Calculated properties

1. BaSrNb<sub>2</sub>O<sub>6</sub> (Fm-3m), external pressure of 7.5 GPa: AM05 electronic DOS in a window of about ±0.2 eV centered on the Fermi energy 0.223 states/eV per atom
2. ramsdellite TiO<sub>2</sub> (Pnma), +2.4% isotropic strain within the (100) plane: DFT (PBEsol) lowest zone-center optical phonon frequency (negative if imaginary) 46.31 cm^-1, mean clamped-ion dielectric constant 6.291, orientationally averaged refractive index in the long-wavelength limit 2.508 [measured: unstrained TiO2 (anatase, I41/amd): refractive index 2.52 (powder, pigment); unstrained TiO2 (rutile, P42/mnm): electronic permittivity 7.33 (low temperature)]
3. ordered Cd<sub>0.25</sub>Zn<sub>0.75</sub>O (Amm2), with the lattice vectors of MgZn<sub>3</sub>O<sub>4</sub>: DFT (PBEsol) calculated minimum direct band gap 0.313 eV [measured: Cd0.25Zn0.75O (alloy, P63mc): band gap 2.46 eV (film, near-band-edge luminescence)]
4. ordered Ga<sub>0.625</sub>Sc<sub>0.375</sub>N (P3m1), with the lattice vectors of Ga<sub>5</sub>Al<sub>3</sub>N<sub>8</sub>: DFT (PBEsol) (remark: without LO-TO splitting) top zone-centre optical mode 819 cm^-1
5. BaScZn (P4/mmm): DFT (PBEsol) formation energy 0.02 eV atom⁻¹
6. LaSc2In3 (P4/mmm): optB88-vdW (remark: doubtful: it includes the strain energy of another functional's geometry) formation energy -0.46 eV atom⁻¹
7. ScIrNiIn (F-43m): DFT-LDA atomic volume 15.4 Å^3/atom
8. BaY (Cmmm): DFT (PBEsol) electronic DOS in a window of about ±0.2 eV centered on the Fermi energy 1.825 states/eV per atom, mean Fermi speed 2.132 10⁵ m/s, directionally averaged bare plasma frequency 2.935 eV, direction-averaged ρλ 16.06 10⁻¹⁶ Ω m²
9. AuGeAs<sub>2</sub> (C2/m): DFT (PBEsol) atomic volume 19.5 Å^3/atom
10. LaAu<sub>2</sub>ZnGa (I-4m2): DFT (PBEsol) formation energy -0.61 eV atom⁻¹
11. NaAgS (P4/nmm): WC calculated minimum direct band gap 0.195 eV
12. orthorhombic Li2RbF3 (Immm): r²SCAN+SOC formation energy -3.06 eV atom⁻¹
13. CdBe<sub>7</sub>S<sub>5</sub>Se<sub>3</sub> (P3m1), +0.5% isotropic strain within the (0001) plane: DFT (PBEsol) calculated minimum direct band gap 2.017 eV
14. Na<sub>8</sub>SeO<sub>3</sub> (Pm-3m): r2SCAN meta-GGA ρ 2.591 g cm⁻³, average nearest-neighbor distance 2.497 Å, a-axis length 5.841 Å, average distance from Se to its 8 nearest neighbors 2.693 Å, average distance from O to its 8 nearest neighbors 2.479 Å
15. Ba<sub>2</sub>GaVO<sub>6</sub> (Fm-3m), with the lattice vectors of Ba<sub>2</sub>GaTaO<sub>6</sub>: evGW@r²SCAN calculated band gap E<sub>g</sub> 3.44 eV
16. LuMn<sub>2</sub>Si<sub>2</sub> (I4/mmm): r2SCAN meta-GGA electronic DOS in a window of about ±0.2 eV centered on the Fermi energy 0.522 states/eV per atom, spin polarization near the Fermi level -28.61 %, maximum site-projected spin moment 2.331 μ_B
17. Ba<sub>2</sub>AuAs (Fm-3m): WC atomic volume 29.9 Å^3/atom
18. NaGaSTe (Cc): MACE-MPA-0+D3(BJ) (machine-learned potential) (remark: doubtful: it relaxed to a cell whose proportions differ from the given one's by over 8%) G<sub>H</sub> 12.58 GPa, E<sub>Hill</sub> 32.93 GPa, Voigt-Reuss-Hill Poisson ratio ν<sub>VRH</sub> 0.309, longitudinal sound speed in the polycrystalline material 3.380 km s⁻¹, shear sound speed (polycrystalline) 1.777 km s⁻¹, Debye temperature Θ<sub>D</sub> from the average sound velocity 198.9 K
19. KCaIrH<sub>6</sub> (F-43m): r²SCAN+SOC calculated band gap E<sub>g</sub> 3.24 eV
20. CuAl4Si (R-3m): PET-OMat-S (machine-learned potential) incompressibility 80 GPa
21. MgCdSi2P4 (I-4): DFT-LDA conduction-band effective mass 0.41 m_e
22. Mg3ZnO4 (Cmmm), +2% biaxial strain in the (001) plane: r2SCAN meta-GGA atomic volume 9.7 Å^3/atom
23. BiScO<sub>2</sub>S (P4mm): r2SCAN meta-GGA atomic volume 17.7 Å^3/atom
24. MgAg<sub>2</sub>SnTe<sub>4</sub> (I-4): MACE-MPA-0 (machine-learned potential) atomic volume 34.6 Å^3/atom